compound & space group & case & functional & remark & top zone-centre optical mode [cm⁻¹] & observed \\
\hline
KLiBi₂O₆ (potassium lithium bismuth oxide) & R32, no. 155 & same cell size and shape as KLiNb₂O₆ & GGA-PBEsol & without LO-TO splitting & 795 & - \\
silver indium molybdate & I4̄, no. 82 & - & CHGNet 0.3.0 (machine-learned potential) & without LO-TO splitting & 795 & - \\
SnGe₂SiO₈ & Cmmm, no. 65 & - & rigid-ion Morse (force field) & without LO-TO splitting & 969 & - \\
TaWMo₂P₄ (tantalum tungsten molybdenum phosphide) & Pmm2, no. 25 & - & MACE-MPA-0 (machine-learned potential) & without LO-TO splitting & 307 & - \\
MgCdZn2O4 & P3m1 & - & MACE-MPA-0 (machine-learned potential) & without LO-TO splitting & 560 & - \\
LiAlCo4Se8 & F-43m & - & r2SCAN meta-GGA & without LO-TO splitting & 371 & - \\
SbAl3PAs3 & Pm & - & PET-OMAD-S (machine-learned potential) & without LO-TO splitting & 392 & - \\
EuBaTi₂O₆ (europium barium titanium oxide) & P4/mmm, no. 123 & - & MACE-MPA-0 (machine-learned potential) & without LO-TO splitting & 639 & - \\
CaF2-type cobalt disilicide & - & under biaxial strain of -0.8% in the (001) plane & PET-MAD-S 1.6 (machine-learned potential) & without LO-TO splitting & 321 & - \\
Al₂CS & R3m, no. 160 & uniaxial ε_[11̄00] = +1%, ε_⊥ = 0 & GGA-PBEsol & without LO-TO splitting & 727 & - \\
sodium antimonite & P4mm, no. 99 & +2% biaxial strain in (110), no Poisson relaxation & GGA-PBEsol & without LO-TO splitting & 417 & - \\
RuNi intermetallic & P4/mmm, no. 123 & - & r2SCAN meta-GGA & without LO-TO splitting & 237 & - \\
ScBN2 & R-3m & - & GGA-PBE & without LO-TO splitting & 724 & - \\
Mn3Co2NiPb6 & Cmmm & - & MACE-MPA-0 (machine-learned potential) & without LO-TO splitting & 169 & - \\
Hf2GeSiO8 & Cmmm & - & MACE-MPA-0 (machine-learned potential) & without LO-TO splitting & 802 & - \\
ordered Sc₀.₅In₀.₅N & P3m1, no. 156 & under biaxial strain of -2% in the (0001) plane & GGA-PBEsol & without LO-TO splitting & 580 & - \\
La₂TiVO₆ (lanthanum titanium vanadium oxide) & P4/mmm, no. 123 & - & MACE-MPA-0 (machine-learned potential) & without LO-TO splitting & 672 & - \\
Sc₄AlGaN₆ (scandium aluminum gallium nitride) & C2/m, no. 12 & - & GGA-PBEsol & without LO-TO splitting & 660 & - \\
platinum disulfide & P3̄m1, no. 164 & under biaxial strain of -1% in the (0001) plane & PBE+D3(BJ) & without LO-TO splitting & 336 & PtS2 (P-3m1): highest zone-centre phonon 343 cm⁻¹ (film, Raman) \\
B₂NP & P3̄m1, no. 164 & - & PET-OMat-S (machine-learned potential) & without LO-TO splitting & 753 & - \\
CSi₇ & P3m1, no. 156 & - & GFN1-xTB (tight binding) & without LO-TO splitting & 632 & - \\
MgCdSSe & Pmm2 & - & PET-OMat-S (machine-learned potential) & without LO-TO splitting & 315 & - \\
2H-tin disulfide & - & +1% [11̄00] uniaxial strain & PBEsol+D3 & without LO-TO splitting & 336 & unstrained SnS2 (P-3m1): highest zone-centre phonon 339 cm⁻¹ (single crystal, room-temperature far-infrared reflectivity) \\
Mn₄Sn₂CN & P3̄m1, no. 164 & - & PET-OMat-S (machine-learned potential) & without LO-TO splitting & 563 & - \\
RuCoNi₂Al₄ intermetallic & R3̄m, no. 166 & - & SevenNet-0 (machine-learned potential) & without LO-TO splitting & 284 & - \\
L12 Ni₃Au & - & - & EAM (force field) & without LO-TO splitting & 249 & - \\
InGaBSb₃ & Imm2, no. 44 & - & PET-MAD-S 1.6 (machine-learned potential) & without LO-TO splitting & 495 & - \\
Hg₂BiCl (mercury bismuth chloride) & R3m, no. 160 & - & PET-OMat-S (machine-learned potential) & without LO-TO splitting & 122 & - \\
Mg₄Bi₂BrCl & P2/m, no. 10 & - & GGA-PBE & doubtful: the cells may differ in a second way, such as a distortion that only some of them made, so their differences needn't come from the stated change; without LO-TO splitting & 328 & - \\
Cd₃SSe₂ & I4̄m2, no. 119 & - & r2SCAN meta-GGA & without LO-TO splitting & 258 & - \\
Sn₂Ge₃Pb₃ & P3m1, no. 156 & - & GGA-PBE & without LO-TO splitting & 188 & - \\
B1 calcium telluride & - & - & DFT-LDA & without LO-TO splitting & 171 & - \\